Within DFT-PBEsol, Cd<sub>4</sub>S<sub>3</sub>Se (I4/mmm, #139) (uniaxial strain ∥ [100]: -1%) is found to have a lowest optical phonon at the zone centre (negative if imaginary) of 47.17 cm⁻¹.
TiVW<sub>2</sub>N<sub>4</sub> (Amm2, #38) was studied in AM05, where its density of states within about 0.2 eV of the Fermi level equals 0.309 states/eV per atom.
Ni<sub>4</sub>Sn<sub>5</sub>Ge<sub>3</sub> (P-43m, #215) (uniaxial ε_[001] = +2.4%, ε<sub>⊥</sub> = 0) was studied in DFT-PBEsol (remark: without LO-TO splitting), where its highest zone-center phonon equals 210 cm-1.
Ti<sub>3</sub>SbGa<sub>2</sub>N<sub>2</sub> (P3m1, #156) was studied in MACE-MPA-0 (machine-learned potential), where its formation energy equals -0.84 eV/atom.
RuSe2 (P42/mnm) was studied in DFT-r2SCAN (remark: without LO-TO splitting), where its highest zone-center phonon equals 284 cm-1.
Within DFT-HSE06, InAl<sub>2</sub>GaP<sub>2</sub>Sb<sub>2</sub> (Pm, #6) is found to have a volume of 25.8 Å³/atom.
Within DFT-r2SCAN, MnPdNi<sub>2</sub> (C2/m, #12) is found to have a density of states within about 0.4 eV of the Fermi level of 0.633 states/eV per atom, a spin polarisation near the Fermi level of -44.50 %, a highest zone-centre vibration of the computed cell of 277.8 cm⁻¹ and a largest spin moment on one atom of 3.866 μB.
Within DFT (LDA), ZnTl<sub>2</sub>SnAs<sub>4</sub> (I-42m, #121) is found to have a formation energy of 0.00 eV/atom.
Within HSE12s+SOC, PtSi<sub>4</sub>C<sub>4</sub>Sn (P3m1, #156) ((11-20) biaxial strain, ε<sub>∥</sub> = +1.5%, ε<sub>⊥</sub> = 0) is found to have a density of states within about 0.2 eV of the Fermi level of 0.135 states/eV per atom, an energy relative to the unstrained cell of 8.253 meV/atom and a mean in-plane stress, positive in tension of 6.779 GPa.
RuIrNi<sub>2</sub>Al<sub>4</sub> (Pmm2, #25) was studied in DFT-r2SCAN, where its density of states within about 0.2 eV of the Fermi level equals 0.414 states/eV per atom.
Within DFT-r2SCAN, InGa<sub>5</sub>P<sub>3</sub>As<sub>3</sub> (P3m1, #156) is found to have a hole mass (harmonic mean over directions) of 0.259 m_e.
zinc metasilicate (R32, #155) was studied in r2SCAN+rVV10, where its volume equals 8.8 Å³/atom. Experimentally, ZnSiO3 (C2/c) has a volume of 11.05 Å³/atom (diffraction).
Sr<sub>2</sub>Si<sub>3</sub>Al<sub>5</sub> (P-4m2, #115) (fixed Sr<sub>2</sub>Ga<sub>3</sub>Al<sub>5</sub> cell) was studied in DFT-PBEsol (remark: doubtful), where its density of states within about 0.2 eV of the Fermi level equals 0.391 states/eV per atom.
Within TASK, Cs<sub>5</sub>AuBr<sub>4</sub> (I4/mmm, #139) is found to have an electron effective mass of 0.56 m_e.
Within rMS-RPBEl, Ti<sub>2</sub>InAlC (P4/mmm, #123) is found to have a density of states within about 0.2 eV of the Fermi level of 0.720 states/eV per atom.
Within r2SCAN+D3(BJ), Cu<sub>4</sub>ZrS<sub>4</sub> (I-42m, #121) is found to have a volume of 18.0 Å³/atom.